PET-MAD-S 1.6 (machine-learned potential) gives TaWN (P3m1, trigonal) (remark: without LO-TO splitting) a highest optical phonon frequency at Γ of 552 1/cm.
PET-OMAD-S (machine-learned potential) gives nickeline (NiAs) (remark: without LO-TO splitting) a highest optical phonon frequency at Γ of 295 1/cm.
PBEsol predicts that TlBiS2 (R-3m) (remark: without LO-TO splitting) has a highest optical phonon frequency at Γ of 237 1/cm.
PBE gives cubic Laves phase SrAl2 (remark: without LO-TO splitting) a highest optical phonon frequency at Γ of 282 1/cm.
PBEsol predicts that α-CaF2 (under an applied pressure of 20 GPa) (remark: without LO-TO splitting) has a highest optical phonon frequency at Γ of 411 1/cm. Experimentally, CaF2 (fluorite, Fm-3m) at ambient pressure has a highest zone-centre phonon of 320 cm⁻¹ (Raman spectroscopy).
r2SCAN predicts that NiAgCu2 (I4/mmm, tetragonal) (remark: without LO-TO splitting) has a highest optical phonon frequency at Γ of 242 1/cm.
PET-MAD-S 1.6 (machine-learned potential) gives RuIrAgCu (P3m1, trigonal) (remark: without LO-TO splitting) a highest optical phonon frequency at Γ of 255 1/cm.
PET-OMAD-S (machine-learned potential) gives layered LiCoO2 (+1.5% biaxial strain parallel to (0001)) (remark: without LO-TO splitting) a highest optical phonon frequency at Γ of 583 1/cm. Experiment gives unstrained LiCoO2 (rhombohedral layered, R-3m) a highest zone-centre phonon of 595 cm⁻¹ (Raman spectroscopy).
PET-OMAD-S (machine-learned potential) gives TaNbC2 (P-4m2, tetragonal) (remark: without LO-TO splitting) a highest optical phonon frequency at Γ of 718 1/cm.
GFN1-xTB (tight binding) gives Al2GaP2As (I-4m2, tetragonal) (remark: without LO-TO splitting) a highest optical phonon frequency at Γ of 400 1/cm.
PET-MAD-S 1.6 (machine-learned potential) predicts that WPtGe2 (Fm-3m, cubic) (remark: without LO-TO splitting) has a highest optical phonon frequency at Γ of 193 1/cm.
PBEsol predicts that TiHfC2 (P4/mmm, tetragonal) (remark: without LO-TO splitting) has a highest optical phonon frequency at Γ of 653 1/cm.
PET-OMAD-S (machine-learned potential) gives zinc blende AlP (F-43m, cubic) (+1.6% biaxial strain parallel to (110), zero out-of-plane strain) (remark: without LO-TO splitting) a highest optical phonon frequency at Γ of 416 1/cm. Experiment gives unstrained AlP (sphalerite, F-43m) a zone-centre TO phonon of 439 cm⁻¹ (298 K).
PET-OMAD-S (machine-learned potential) gives NbRuSi (F-43m, cubic) (remark: without LO-TO splitting) a highest optical phonon frequency at Γ of 256 1/cm.
PBEsol gives Lu (P63/mmc, hexagonal) (under an applied pressure of 2 GPa) (remark: without LO-TO splitting) a highest optical phonon frequency at Γ of 134 1/cm.
PBEsol predicts that HfRuTi2N4 (P4mm) (remark: without LO-TO splitting) has a highest optical phonon frequency at Γ of 635 1/cm.
PBE+D3(BJ) gives MoSeTe (R3m) (remark: without LO-TO splitting) a highest optical phonon frequency at Γ of 316 1/cm.
r2SCAN predicts that TiNbC2 (I41/amd, tetragonal) (remark: without LO-TO splitting) has a highest optical phonon frequency at Γ of 627 1/cm.
PET-OMAD-S (machine-learned potential) predicts that ScAg2Al (Fm-3m, cubic) (remark: without LO-TO splitting) has a highest optical phonon frequency at Γ of 236 1/cm.
MACE-MPA-0 (machine-learned potential) predicts that WNbMo2 (Fm-3m, cubic) (remark: without LO-TO splitting) has a highest optical phonon frequency at Γ of 237 1/cm.
PBEsol predicts that alpha-Li2O (under an applied pressure of 4 GPa) (remark: without LO-TO splitting) has a highest optical phonon frequency at Γ of 563 1/cm. Experiment gives Li2O (antifluorite, Fm-3m) at ambient pressure a highest zone-centre phonon of 520 cm⁻¹ (powder, Raman spectroscopy).
PBEsol predicts that zinc blende ZnS (F-43m, cubic) (under uniaxial strain of -1.5% in the [001] direction) (remark: without LO-TO splitting) has a highest optical phonon frequency at Γ of 283 1/cm. In the lab, unstrained ZnS (F-43m) shows a highest zone-centre phonon of 277 cm⁻¹ (Raman scattering at room temperature).
r2SCAN predicts that NbTa (Pm-3m, cubic) (remark: without LO-TO splitting) has a highest optical phonon frequency at Γ of 194 1/cm.
PBEsol predicts that LiZnF3 (Pm-3m, cubic) (remark: without LO-TO splitting) has a highest optical phonon frequency at Γ of 495 1/cm.